DFT results

Compound	Symmetry	System	measured	Functional	Remark	V/N [A^3/atom]
TaAu3S2Te2	Cmm2, No. 35	biaxially strained by -1.6% in the (010) plane	-	MACE-MPA-0 (machine-learned potential)	-	28
cubic strontium titanium trioxide	Pm-3m, No. 221	+1% strain applied along the [001] axis	unstrained SrTiO3 (Pm-3m): volume 11.91 Å³/atom (diffraction)	PBE	-	12
hexagonal dipalladium silicide	-	-	volume 13.94 Å³/atom (diffraction)	MACE-MPA-0 (machine-learned potential)	-	14
ZnHgSe2	P3m1, No. 156	biaxially strained by -1.6% in the (10-10) plane	-	PBE	-	27
AgInSi2O6	I-42m, No. 121	-	-	r2SCAN	-	9
Sn2CuAu	P-6m2, No. 187	biaxially strained by +0.8% in the (0001) plane	-	PBE	-	22
Pd2BaPSb	P4mm, No. 99	-	-	PET-MAD-S 1.6 (machine-learned potential)	-	23
Cu2SrO2	I4_1/amd, No. 141	biaxially strained by -1.6% in the (001) plane	-	rigid-ion Morse (force field)	doubtful: it relaxed to a cell whose proportions differ from the given one's by over 8%	13
Gd5Co6In11	Cmmm	-	-	PBE+U	-	21
ferroselite (iron diselenide)	-	-	volume 16.51 Å³/atom (148 K, diffraction)	SevenNet-l3i5 (machine-learned potential)	-	17
Pt2Cu3	R-3m	+1% biaxial strain in the (11-20) plane	-	PET-OMat-S (machine-learned potential)	-	14
ZnReTaHf	F-43m, No. 216	-	-	PBEsol	-	17